LaMo₂Ge₂C [P4/mmm]
functional: HSE06
remark: without LO-TO splitting
top zone-centre optical mode: 495 1/cm

hexagonal close-packed Ti, -2.4% biaxial strain in the (10-10) plane
functional: HISS
remark: without LO-TO splitting
top zone-centre optical mode: 204 1/cm

CaZnGe [P6₃mc], at 0.5 GPa
functional: r²SCAN
remark: doubtful: it relaxed to a cell whose proportions differ from the given one's by over 8%; without LO-TO splitting
top zone-centre optical mode: 242 1/cm

Ge₂Pb₅C [Pmm2]
functional: r²SCAN
remark: without LO-TO splitting
top zone-centre optical mode: 651 1/cm

TiMnRhGe [F-43m], +0.8% biaxial strain in the (001) plane
functional: PBEsol
remark: without LO-TO splitting
top zone-centre optical mode: 263 1/cm

ordered GaSe₀.₅S₀.₅ [R3m], -1% uniaxial strain along [1-100]
functional: SevenNet-l3i5+D3(BJ) (machine-learned potential)
remark: without LO-TO splitting
top zone-centre optical mode: 316 1/cm
experiment: unstrained GaSe0.5S0.5 (alloy, layered hexagonal, P63/mmc): highest zone-centre phonon = 340 cm⁻¹ (Raman spectroscopy)

SrGa2SiN4 [I-42m]
functional: PET-MAD-S 1.6 (machine-learned potential)
remark: without LO-TO splitting
top zone-centre optical mode: 825 1/cm

Zn₆S₂Te₃Se [P1]
functional: r²SCAN
remark: without LO-TO splitting
top zone-centre optical mode: 300 1/cm

AgCu₂Ga [P4/mmm], on the lattice of RhCu2Ga
functional: LDA
remark: doubtful: differences from other cells or methods may come from unequal k-meshes, smearings or other settings; without LO-TO splitting
top zone-centre optical mode: 277 1/cm

KCoO₂ [P4/nmm]
functional: PBEsol
remark: not the ground state; without LO-TO splitting
top zone-centre optical mode: 749 1/cm

Zr2NbCo2 [Immm], +1.2% biaxial strain in the (001) plane
functional: MACE-MPA-0 (machine-learned potential)
remark: without LO-TO splitting
top zone-centre optical mode: 226 1/cm

TaRu₃Ga₂ [P4/mmm]
functional: PET-MAD-S 1.6 (machine-learned potential)
remark: without LO-TO splitting
top zone-centre optical mode: 242 1/cm

wurtzite BP [P63mc], +1.5% biaxial strain in the (11-20) plane
functional: LDA
remark: without LO-TO splitting
top zone-centre optical mode: 803 1/cm
experiment: unstrained BP (zinc blende, F-43m): highest zone-centre phonon = 794 cm⁻¹ (300 K, Raman scattering)

Mg₈SeSTe₆ [Pm], -1% uniaxial strain along [010]
functional: HSE06
remark: without LO-TO splitting
top zone-centre optical mode: 314 1/cm

RbK3S2 [P-4m2]
functional: PBEsol
remark: without LO-TO splitting
top zone-centre optical mode: 184 1/cm

SrPt₂Zn₃ [P6/mmm], +2.25% shear strain between [11-20] and [1-100]
functional: r²SCAN
remark: without LO-TO splitting
top zone-centre optical mode: 219 1/cm

Rb₃NbSeTe₃ [R3m]
functional: PBEsol
remark: without LO-TO splitting
top zone-centre optical mode: 315 1/cm

Cd3Zn3SeTe5 [P3m1], +1% uniaxial strain along [0001]
functional: r²SCAN
remark: without LO-TO splitting
top zone-centre optical mode: 215 1/cm

MgZr₂Au₃ [P4/mmm]
functional: EAM (force field)
remark: doubtful: it relaxed to a cell whose proportions differ from the given one's by over 8%; without LO-TO splitting
top zone-centre optical mode: 222 1/cm

MgZn₃Se₂Te₂ [P3m1], -1.2% biaxial strain in the (0001) plane
functional: r²SCAN
remark: without LO-TO splitting
top zone-centre optical mode: 312 1/cm

FrRbAg₂Te₂ [P3̄m1], +2.25% shear strain between [11-20] and [1-100]
functional: PBEsol
remark: without LO-TO splitting
top zone-centre optical mode: 141 1/cm

B2 PtAl [Pm-3m]
functional: PBEsol
remark: without LO-TO splitting
top zone-centre optical mode: 226 1/cm

CsSnF3 [R3c]
functional: r²SCAN
remark: without LO-TO splitting
top zone-centre optical mode: 479 1/cm

ZrSSe [P3̄m1], on the lattice of PtSSe
functional: rVV10
remark: without LO-TO splitting
top zone-centre optical mode: 353 1/cm

ZrSnPt₃Se₁₀ [P3m1], at 3 GPa
functional: rVV10
remark: without LO-TO splitting
top zone-centre optical mode: 247 1/cm

LuIn2AuO6 [P-1]
functional: r²SCAN
remark: without LO-TO splitting
top zone-centre optical mode: 650 1/cm

Pb₅Sn₃ [R3m]
functional: SevenNet-l3i5 (machine-learned potential)
remark: without LO-TO splitting
top zone-centre optical mode: 131 1/cm

SrMgGaAl2 [Imm2]
functional: PBEsol
remark: without LO-TO splitting
top zone-centre optical mode: 318 1/cm

ScIn3Se6 [R3]
functional: SevenNet-l3i5 (machine-learned potential)
remark: without LO-TO splitting
top zone-centre optical mode: 207 1/cm

LaPtTe [P6̄m2]
functional: PET-OMat-S (machine-learned potential)
remark: without LO-TO splitting
top zone-centre optical mode: 169 1/cm

Sc5FeSe6 [P-31m]
functional: r²SCAN
remark: not the ground state; without LO-TO splitting
top zone-centre optical mode: 272 1/cm

AuS₂Br [C222₁]
functional: HSE06+D3
remark: without LO-TO splitting
top zone-centre optical mode: 659 1/cm